Simulation summary

H₂TeNF₅ in #4 by evGW@r2SCAN -> calculated smallest direct gap 8.306 eV
C₆H₁₀O₆ in #5, under 6 GPa by optB86b-vdW -> calculated smallest direct gap 3.913 eV
BeHgZn2Se4 in R3m by HSEsol -> calculated smallest direct gap 1.208 eV
CaTiN2 in Pmmn by r²SCAN -> calculated smallest direct gap 1.094 eV
PbCd3Te4 in R3m, on the lattice of PbZn3Te4 by HSE06 -> calculated smallest direct gap 2.008 eV
ScHI₂ in #160 by mTASK -> calculated smallest direct gap 3.209 eV
Sn2H2Cl4 in P21/c, +1% biaxial strain in the (001) plane by vdW-DF3-opt1 -> calculated smallest direct gap 3.142 eV
C₆F₈O₄ in #2 by B3PW91 -> calculated smallest direct gap 4.908 eV
Ba₂AgLiTe₂F₂ in #115, in the LiAgPb₂Te₂F₂ lattice by HSE06 -> calculated smallest direct gap 2.913 eV
Cu₆Si₂O₇ in #12 by GW (G0W0@r2SCAN) -> calculated smallest direct gap 1.265 eV
B₆NP₄As in #156, under 10 GPa by GFN1-xTB (tight binding) -> calculated smallest direct gap 0.181 eV
α-Li₃Sb by GW (G0W0@PBEsol) -> calculated smallest direct gap 2.605 eV; vs experimental value: Li3Sb (Fm-3m): smallest direct gap = 3.1 eV (film, optical)